Formula, Space group, Case, Theory, Cell volume per atom [Å³ per atom], measured
TlCrO2Cl2, Pmm2, spins alternating (100) planes, r2SCAN+rVV10, 18.1, -
Ta2Co, I4/mcm, +3% uniaxial strain along [110], r²SCAN, 15.4, unstrained Ta2Co (I4/mcm): volume = 15.49 Å³/atom (diffraction)
Ir2Ga2Sn, P-3m1, -, SG4, 17.1, -
ordered HgS0.5Se0.5, R3m, R3m order with 25% unlike pairs, GGA-PBEsol, 27.2, -
Au2InSn, P4/mmm, -, r²SCAN, 21.3, -
Ba2AlTaO6, Fm-3m, -, SevenNet-0 (machine-learned potential), 13.1, -
Sc3P2Bi, P63/mmc, -, GGA-PBEsol, 20.5, -
Mg2PtSn, Cmc21, -, r²SCAN, 20.0, -
Ta3Cu4, I4/mmm, -, LDA, 13.8, -
SrPS4, P-1, -, WC, 24.4, -
AuZn2Ag, P4/mmm, -, GGA-PBEsol, 15.2, AuZn2Ag (Fm-3m): volume = 15.60 Å³/atom (diffraction)
Ti2Si2MoC5, P3m1, P3m1 order with 0% unlike pairs, PET-MAD-S 1.6 (machine-learned potential), 12.0, -
TaAu2, Immm, -, r²SCAN, 17.1, -
Nb5Bi, Cmmm, -, PET-OMat-S (machine-learned potential), 19.3, -
WCo, Pmma, -, PET-OMat-S (machine-learned potential), 13.2, -
ordered Mg0.375Hg0.125Zn0.5Se, P3m1, -2% biaxial strain in the (0001) plane, r²SCAN, 24.2, -